Simulation summary

We ran GGA-PBEsol on SrMgHgN2 (space group #107) (remark: without LO-TO splitting) and found that its highest phonon wavenumber at q = 0 (without LO–TO splitting) is 658 cm-1.
We ran GGA-PBEsol on ordered NaBr0.25Cl0.75 (space group #38) (remark: without LO-TO splitting) and found that its highest phonon wavenumber at q = 0 (without LO–TO splitting) is 209 cm-1.
In experiments on Si0.5Ge0.5 (diamond-type random alloy, Fd-3m), the highest zone-centre phonon is 490 cm⁻¹ (film, 300 K, Raman scattering). We ran r²SCAN on SiGe (space group P3m1) (at 6 GPa) (remark: without LO-TO splitting) and found that its highest phonon wavenumber at q = 0 (without LO–TO splitting) is 441 cm-1.
When HfPd2 (space group #139) is calculated with r²SCAN (remark: without LO-TO splitting), the highest phonon wavenumber at q = 0 (without LO–TO splitting) is 190 cm-1.
When BaAu2As2 (space group #11) is calculated with r²SCAN (remark: without LO-TO splitting), the highest phonon wavenumber at q = 0 (without LO–TO splitting) is 176 cm-1.
Experiment gives unstrained NiWO4 (wolframite, monoclinic P2/c) a highest zone-centre phonon of 890 cm⁻¹ (powder, Raman spectroscopy). When wolframite NiWO4 (+3% biaxial strain in the (100) plane) is calculated with HISS (remark: not the ground state; without LO-TO splitting), the highest phonon wavenumber at q = 0 (without LO–TO splitting) is 938 cm-1.
When ordered Ba0.5Ca0.5Se (space group #166) is calculated with GGA-PBEsol (remark: without LO-TO splitting), the highest phonon wavenumber at q = 0 (without LO–TO splitting) is 207 cm-1.
Experiment gives unstrained WSe2 (P63/mmc) a highest zone-centre phonon of 310 cm⁻¹ (resonant Raman scattering). We ran r2SCAN+rVV10 on 2H-WSe2 (+1.5% biaxial strain in the (0001) plane) (remark: without LO-TO splitting) and found that its highest phonon wavenumber at q = 0 (without LO–TO splitting) is 305 cm-1.
We ran GGA-PBEsol on MoAs2 (space group #187) (remark: without LO-TO splitting) and found that its highest phonon wavenumber at q = 0 (without LO–TO splitting) is 317 cm-1.
When Rb4H4TeS3 (space group #8) is calculated with HSE06 (remark: without LO-TO splitting), the highest phonon wavenumber at q = 0 (without LO–TO splitting) is 4282 cm-1.
When SrFe2C2 (space group I4/mmm) is calculated with HSE06 (remark: without LO-TO splitting), the highest phonon wavenumber at q = 0 (without LO–TO splitting) is 613 cm-1.
When NiCuTe (space group #216) is calculated with r²SCAN (remark: without LO-TO splitting), the highest phonon wavenumber at q = 0 (without LO–TO splitting) is 217 cm-1.